{"compound": "Ba2TlSbO6", "space_group": "Fm-3m, #225", "method": "PBE", "density [g/cm³]": 7.48, "energy above competing phases [meV/atom]": -9, "cohesive energy [eV/atom]": 4.56, "states at Fermi level [per eV per atom]": 0.06}
{"compound": "Cs2Se2", "space_group": "P-62m, #189", "method": "an optimally tuned hybrid (PBE-based)", "tuned share of exact exchange at short range [%]": 47.5, "spread of the Wannier function that it's tuned on [Å²]": 4.43}
{"compound": "CrZn3Te4", "space_group": "I213, #199", "method": "r2SCAN", "magnetic moment [μB/atom]": 0.50}
{"compound": "AlCuLu2O5", "space_group": "P-6m2, #187", "method": "r2SCAN", "volume [Å³/atom]": 12.7}
{"compound": "ZrReB", "space_group": "Pmma", "method": "r2SCAN", "magnetic moment [μB/atom]": 0.00}
{"compound": "Ca2GeSiN4", "space_group": "I-4, #82", "method": "r2SCAN", "formation energy [eV/atom]": -1.11}
{"compound": "TlCdCl3 (thallium cadmium chloride)", "space_group": "Pnma, #62", "method": "r2SCANh", "formation energy [eV/atom]": -1.35}
{"compound": "HgPdV6", "space_group": "Pm-3, #200", "method": "r2SCAN", "formation energy [eV/atom]": 0.01}
{"compound": "As2SeS2", "space_group": "Cmc21, #36", "method": "r2SCAN+rVV10", "density [g/cm³]": 3.69, "cohesive energy [eV/atom]": 3.13}
{"compound": "LiSrVO4 (lithium strontium vanadate)", "space_group": "Cc, #9", "method": "r2SCAN, of the electrons alone, at long wavelengths", "refractive index": 1.801, "birefringence": 0.054}
{"compound": "Au2YSi2", "space_group": "I4/mmm, #139", "system": "no spin", "method": "r2SCAN", "density [g/cm³]": 9.74, "cohesive energy [eV/atom]": 4.66, "states at Fermi level [per eV per atom]": 0.231}
{"compound": "MgLaNaSb2", "space_group": "P21/m, #11", "method": "HSE06", "calculated least direct gap [eV]": 1.17}
{"compound": "Li5Pd6Pb6", "space_group": "R-3", "method": "r2SCAN", "formation energy [eV/atom]": -0.39}
{"compound": "Fe4MnKCsO9", "space_group": "Cmcm, #63", "method": "r2SCANh", "magnetic moment [μB/atom]": 0.00}
{"compound": "Ba2TlO3Br", "space_group": "P-6m2, #187", "method": "HSE06", "calculated least direct gap [eV]": 3.39}
{"compound": "Cr2Cu2O7Cl2", "space_group": "C2/m, #12", "method": "r2SCAN", "density [g/cm³]": 2.88, "energy above competing phases [meV/atom]": 35, "cohesive energy [eV/atom]": 4.18}
{"compound": "Si3(NH3)Cl11N", "space_group": "P1", "method": "r2SCAN+D4", "formation energy [eV/atom]": -1.09}
{"compound": "BaTaO2N (barium tantalum oxynitride)", "space_group": "Pmc21, #26", "method": "an optimally tuned hybrid (PBE-based, with a spin-orbit correction)", "calculated excess of the least direct gap over the band gap, by the optimally tuned hybrid [eV]": 0.00}
{"compound": "CsSb (cesium monoantimonide)", "space_group": "P41, #76", "method": "HSEsol", "volume [Å³/atom]": 51.4, "measured": "CsSb (P212121): volume = 46.16 Å³/atom (diffraction)"}
{"compound": "Cd4Ir2Ba13", "space_group": "Immm, #71", "method": "r2SCAN", "magnetic moment [μB/atom]": 0.15}
{"compound": "Fe6Ba2O11", "space_group": "R3, #146", "method": "r2SCAN+U", "density [g/cm³]": 4.80, "energy above competing phases [meV/atom]": 6}
{"compound": "PdNiK2F6", "space_group": "Fm-3m, #225", "method": "r2SCAN+U", "formation energy [eV/atom]": -2.40}
{"compound": "Ca(O2)2 (calcium superoxide)", "space_group": "P42/mnm, #136", "method": "r2SCAN", "calculated least direct gap [eV]": 1.04}
{"compound": "TaLi3S4", "space_group": "I-42m, #121", "method": "HSE06", "volume [Å³/atom]": 21.8}
{"compound": "Mo13UP9", "space_group": "P-6m2, #187", "method": "r2SCAN", "calculated band gap [eV]": 0.00}
{"compound": "Au2CaSrGe2", "space_group": "P-6m2, #187", "method": "r2SCAN", "formation energy [eV/atom]": -0.77}
{"compound": "InBaSiF", "space_group": "P4/nmm, #129", "method": "HSE06", "calculated band gap [eV]": 0.00}
{"compound": "GaIrRuFe", "space_group": "F-43m, #216", "method": "r2SCAN", "formation energy [eV/atom]": -0.34}
{"compound": "Al2Ni3FeSi2", "space_group": "P1, #1", "method": "r2SCAN", "volume [Å³/atom]": 11.4}
{"compound": "Ir3Ru3Th2B4(110) surface", "space_group": "Imm2, #44", "method": "r2SCAN", "surface energy [J/m2]": 2.04}
{"compound": "Ti2N2BrCl", "space_group": "Pmm2, #25", "method": "HSE06", "calculated band gap [eV]": 1.60}
{"compound": "PbSr", "space_group": "Cmcm, #63", "method": "PBE", "magnetic moment [μB/atom]": 0.00}